Simulation summary

## K2ReF4Cl2 (space group No. 123)
vdW-DF-cx results
remark: doubtful: it includes the strain energy of another functional's geometry
formation energy: -1.69 eV/atom

## LiH2AlCO5 (space group No. 74)
MACE-MPA-0 (machine-learned potential) results
lowest optical phonon at the zone centre (negative if imaginary): -128.7 cm⁻¹

## 4H-ZnSe (space group No. 186)
DFT (PBEsol) results
remark: without LO-TO splitting
highest zone-center phonon frequency: 237 cm-1
experiment: ZnSe (zinc blende, F-43m): highest zone-centre phonon = 205 cm⁻¹ (powder, 300 K, Raman scattering)

## Li3AlAs2Mo2O14 (space group No. 2), +2.4% uniaxial strain along [001]
DFT (PBE) results
longest distance from Li to its first shell of neighbours: 2.451 Å
mean transverse strain: -0.463 %

## ordered AlAs0.125P0.375Sb0.5 (space group No. 160), at 4.5 GPa
PBE0@PBE results
computed smallest direct gap: 1.522 eV

## ordered In0.375Ga0.5Al0.125S (space group No. 156)
HSE06@PBE results
computed band gap: 2.03 eV

## Li5NCl2 (space group R-3m), -0.75% uniaxial strain along [1-100]
r²SCAN+D3(BJ)-ATM results
computed smallest direct gap: 2.774 eV

## ilmenite-type MgSiO3, +2% uniaxial strain along [0001]
HSE06@PBE results
computed band gap: 7.84 eV
experiment: unstrained MgSiO3 (enstatite, Pbca): band gap = 8.8 eV (300 K, normal-incidence specular reflectance)

## NbMoSi4 (space group Cmme)
DFT (r2SCAN) results
volume: 14.0 Å³/atom

## Li9Ge4 (space group No. 194), +1.2% uniaxial strain along [0001]
DFT (PBE) results
density of states within about 0.4 eV of the Fermi level: 0.209 states/eV per atom
energy relative to the unstrained cell: 0.837 meV/atom
uniaxial stress, positive in tension: 1.257 GPa

## ordered RuCl0.5Br2.5 (space group No. 38), -1% uniaxial strain along [100]
PBE+D3(BJ) results
longest distance from Br to its first shell of neighbours: 2.498 Å
mean transverse strain: 0.241 %

## bcc Nb, at 2 GPa
SevenNet-l3i5 (machine-learned potential) results
volume: 18.1 Å³/atom
experiment: Nb (Im-3m) at ambient pressure: volume = 17.98 Å³/atom (diffraction)

## NiAs-type SnCu, -3% uniaxial strain along [0001]
DFT (PBEsol) results
remark: without LO-TO splitting
highest zone-center phonon frequency: 274 cm-1

## TaReS4 (space group No. 187)
rev-vdW-DF2 results
lattice constant a: 3.286 Å
lattice constant c: 11.86 Å
density: 7.420 g/cm³
mean distance to the nearest neighbour: 2.435 Å

## Al6MoO12 (space group No. 148)
DFT (PBEsol) results
remark: without LO-TO splitting
highest zone-center phonon frequency: 846 cm-1

## BiScSTe2, sheet, +3% biaxial strain in its plane
GLLB-SC results
computed band gap: 1.56 eV